DFT results

HSE06 run on rhombohedral ordered In0.75Al0.25As [R3m, rhombohedral], ε_[11-20] = +2.4%, uniaxial finished: computed lowest direct band-gap energy E_dir = 0.673 eV, strain energy E_s = 4.088 meV/atom, longitudinal stress in uniaxial tension (+) or compression (−) = 2.005 GPa
PBEsol run on cubic Au6BSn2 [Fm-3m, cubic] finished: mean atomic volume = 17.9 Å^3/atom
r2SCAN run on rhombohedral IrBaAs2 [R-3m, rhombohedral] finished: e-ph resistivity at 300 K (I ∥ ab) = 36.33 uOhm cm, c-axis ρ_e-ph at 300 K = 85.34 uOhm cm, EPC constant λ = 0.573, electron mean free path at 300 K = 4.541 nm
r2SCAN run on rhombohedral Al3InP2As2 [R3m, rhombohedral], at a pressure of 6 GPa finished: lattice parameter a = 3.929 Å, c = 38.52 Å, density = 3.942 g/cm3, average nearest-neighbor distance = 2.363 Å, min. In–1NN distance = 2.457 Å, longest In bond length in the first coordination shell = 2.568 Å
PET-OMAD-S+D3(BJ) (machine-learned potential) run on trigonal CaSbAsO6 [P312, trigonal] finished: incompressibility = 117 GPa
r2SCAN run on tetragonal Al3CuBa [I4mm, tetragonal] finished: ρ_0λ along c = 21.15 10⁻¹⁶ Ω m²
r2SCAN+SOC run on triclinic PdScF6 [P-1, triclinic] finished: computed bandgap = 0.00 eV
vdW-DF2 run on lonsdaleite-type Sn, (0001) plane strained biaxially by -1.5%, remaining dimensions unchanged finished: lowest Γ-point phonon frequency excluding acoustic modes (imaginary reported as negative) = 25.85 cm⁻¹
r2SCAN+SOC run on Cu2CdPbS2Se2 [C2], +1.2% shear strain between [010] and [100] finished: N(E) within ~0.2 eV of E_F = 0.211 states/eV per atom
PET-OMat-S (machine-learned potential) run on trigonal Pt9NiMn2 [P-3m1, trigonal], ε_biax = +1.6% in the (0001) plane finished: mean atomic volume = 15.2 Å^3/atom
HISS run on tetragonal VTaSi2P2 [P4mm, tetragonal] finished: mean atomic volume = 13.8 Å^3/atom
LDA run on cubic GeF4 [I-43m, cubic] finished: mean atomic volume = 13.5 Å^3/atom; vs observed: volume 16.50 Å³/atom (diffraction)